Calculations on Al4Nb3Ti (Pm) with PET-OMAD-S (machine-learned potential) yield a volume per atom of 16.3 Å^3/atom.
Calculations on ordered Lu3Al0.5Ga0.5N (Fm-3m) with rMS-RPBEl (remark: doubtful: the cell isn't fully relaxed) yield a volume per atom of 19.8 Å^3/atom.
As measured, unstrained MgV2O6 (C2/m) has a volume of 11.28 Å³/atom (diffraction). With PET-MAD-S 1.6+D3(BJ) (machine-learned potential), we obtain for magnesium metavanadate (MgV2O6) (C2/m) (ε_biax = +1.6% in the (001) plane) a volume per atom of 12.9 Å^3/atom.
Calculations on BaSrSnGe (Amm2) with DFT-LDA yield a volume per atom of 32.0 Å^3/atom.
With r2SCAN meta-GGA, we obtain for SrSn2 (P-3m1) a volume per atom of 33.1 Å^3/atom.
With r2SCAN+rVV10, we obtain for In2CoNiSb2 (R3m) (-0.5% biaxial strain in the (10-10) plane) a volume per atom of 19.3 Å^3/atom.
With MS2, we obtain for Ca3SSe2 (P-3m1) a volume per atom of 25.1 Å^3/atom.
In experiments on unstrained HfO2 (P21/c), the volume is 11.53 Å³/atom (diffraction). Calculations on tetragonal hafnium oxide (ε_biax = +1.5% in the (110) plane) with DFT (PBEsol) yield a volume per atom of 11.2 Å^3/atom.
With DFT (PBEsol), we obtain for Zn3CdBe3S7 (R3m) a volume per atom of 17.7 Å^3/atom.
Calculations on RuHf4 (I4/m) with DFT (PBEsol) yield a volume per atom of 19.4 Å^3/atom.
With r2SCAN meta-GGA, we obtain for HgSiN2 (I-42d) a volume per atom of 12.2 Å^3/atom.
Calculations on Au3C (R-3m) with MS-B86bl yield a volume per atom of 19.0 Å^3/atom.